Compound & Symmetry & Case & experiment & Functional & Remark & Result \\
\hline
AuPdZr₂ & Fm3̄m & - & - & PET-OMat-S (machine-learned potential) & - & lowest optical phonon at the zone centre (negative if imaginary) 43.47 cm⁻¹ \\
AlSeCl₇ & P1 & at 8 GPa & - & r²SCAN0 & - & calculated band gap 4.81 eV \\
GaBiO₃ & Cm & at 6 GPa & - & r²SCAN+D3(BJ)-ATM & - & volume 12.1 Å³ per atom \\
InPd₄Lu & F4̄3m & on the lattice of LuCu4In & - & r2SCAN & without LO-TO splitting & highest zone-center phonon frequency 411 cm⁻¹ \\
GaAg & P6̄m2 & - & - & PBEsol & without LO-TO splitting & highest zone-center phonon frequency 184 cm⁻¹ \\
ordered AlP₀.₆Sb₀.₄ & R3m & - & - & PET-OMat-S (machine-learned potential) & - & bulk modulus 63 GPa \\
Mo₅Al & Cmmm & - & - & HSE06 & - & density of states within about 0.2 eV of the Fermi level 0.415 states/eV per atom; shear modulus (Hill average) 109.9 GPa; Young's modulus (Hill average) 286.8 GPa; Poisson's ratio (Hill average) 0.305; longitudinal speed of sound in a polycrystal 6.533 km/s; transverse speed of sound in a polycrystal 3.460 km/s \\
SnSi₅ & I4̄m2 & at 4.5 GPa & - & WC & doubtful: the gap is so narrow that the bands may be crossed or inverted & calculated smallest direct gap 0.131 eV \\
PtZrHfTe₆ & P3m1 & - & - & r²SCAN+rVV10 & doubtful: it includes the strain energy of another functional's geometry & formation energy -0.82 eV per atom \\
LaNi3Zn2 & P6/mmm & - & - & HSEsol & - & density of states within about 0.2 eV of the Fermi level 0.292 states/eV per atom \\
LaScNi2Sn2 & P-3m1 & - & - & HISS & - & volume 20.7 Å³ per atom \\
AlGa₂PN₂ & P3m1 & - & - & PET-OMat-S (machine-learned potential) & - & volume 14.3 Å³ per atom \\
AlCu₂Mo & P6₃/mmc & - & - & HSE06 & doubtful: it includes the strain energy of another functional's geometry & formation energy 0.24 eV per atom \\
ZrVSe2Te2 & P2/m & on the lattice of ZrHfSe2Te2 & - & r²SCAN+rVV10 & - & mean distance to the nearest neighbour 2.685 Å; mean distance from the V site to its 6 nearest neighbours 2.725 Å \\
CdPb₆Te₇ & I4/mmm & - & - & LC-ωPBE & - & calculated smallest direct gap 4.856 eV \\
AgPd₂Sc & P4/mmm & on the lattice of ScPd2Cu & - & PET-OMat-S (machine-learned potential) & without LO-TO splitting & highest zone-center phonon frequency 243 cm⁻¹ \\
Cu10SnGe & C2/m & - & - & SG4 & - & calculated band gap 0.00 eV \\
Ti2CN & I41/amd & - & - & r2SCAN & - & volume 9.8 Å³ per atom \\
Ga3Al2PAs4 & R3m & -2.4% uniaxial strain along [11-20] & - & rMGGAC & - & calculated smallest direct gap 2.113 eV \\
w-BN & P63mc & +2.4% uniaxial strain along [1-100], other dimensions held & BN (hexagonal (layered), P63/mmc): smallest direct gap 6.42 eV (film, 300 K, photocurrent excitation spectroscopy) & BLYP & - & calculated smallest direct gap 7.787 eV \\
high-temperature hexagonal barium aluminate & - & +3% uniaxial strain along [0001], other dimensions held & unstrained BaAl2O4 (P63): band gap 5.8 eV (approximate) & v2-sregTM & - & calculated smallest direct gap 3.959 eV \\
LaPtSb & P63mc & - & - & PBEsol & - & formation energy -1.17 eV per atom \\
PtHfGe & P6₃mc & - & - & rev-vdW-DF2 & - & formation energy -0.86 eV per atom \\
Pd₂RaBa₃O₆ & C2 & - & - & PET-MAD-S 1.6 (machine-learned potential) & - & shear modulus (Hill average) 44.62 GPa; Young's modulus (Hill average) 115.0 GPa; highest zone-centre vibration of the computed cell 564.4 cm⁻¹; Poisson's ratio (Hill average) 0.289; longitudinal speed of sound in a polycrystal 4.511 km/s; transverse speed of sound in a polycrystal 2.457 km/s \\